2H-CuGaO2; DFT (PBEsol); bulk modulus: 170 GPa; vs lab value: CuGaO2 (delafossite, R-3m): bulk modulus = 202 GPa (powder)
ZnSe, -1% biaxial strain in the (001) plane; DFT (PBEsol); bulk modulus: 68 GPa; vs lab value: unstrained ZnSe (F-43m): bulk modulus = 62.5 GPa
Al, at 12 GPa; DFT-LDA; bulk modulus: 135 GPa; vs lab value: Al (Fm-3m) at ambient pressure: bulk modulus = 75 GPa (pure, soft)
Ti [Fm-3m]; DFT (PBEsol); bulk modulus: 115 GPa; vs lab value: Ti (hcp, P63/mmc): bulk modulus = 107 GPa (polycrystal)
AgCuAl2 [P2/m]; DFT (PBE); bulk modulus: 99 GPa
TiHfCN [P4/mmm]; MACE-MPA-0 (machine-learned potential); bulk modulus: 275 GPa